First-principles data

We ran PBEsol on a sheet of Nb2SSe3 (on the lattice of Mo2SSe3) (remark: doubtful) and found that its work function φ is 5.45 eV. When MgIrP2 (R3m, #160) is calculated with LDA, the calculated band gap is 0.00 eV. When Mn3Fe3Si2 (P-6m2, #187) is calculated with PBEsol, the average DOS within approximately ±0.2 eV of the Fermi level is 1.003 states/eV per atom, the spin polarization near E_F is -10.37 % and the maximum atom-resolved spin moment is 1.413 μB. When Sc2Ge2Te5 (P3m1, #156) (ordering with P3m1 symmetry, 14% of pairs unlike) is calculated with LDA, the average DOS within approximately ±0.4 eV of the Fermi level is 0.230 states/eV per atom. When AuNiPdIn (P3m1, #156) is calculated with LDA (remark: doubtful: it includes the strain energy of another functional's geometry), the ΔE_f is 0.10 eV/atom. We ran GW (G0W0@PBE) on h-boron nitride (under biaxial strain of +0.75% in the (0001) plane) and found that its calculated lowest direct bandgap is 4.822 eV. Experimentally, BN (hexagonal layered, P63/mmc) has a smallest direct gap of 6.36 eV (film, 300 K, photocurrent excitation spectroscopy). We ran LDA on GeBiSbSe4 (R3m, #160) (under biaxial strain of +1.5% in the (0001) plane) and found that its average DOS within approximately ±0.2 eV of the Fermi level is 0.331 states/eV per atom. We ran PBEsol on NaScHf2O6 (Pmm2) and found that its electron effective mass m* is 0.79 mₑ.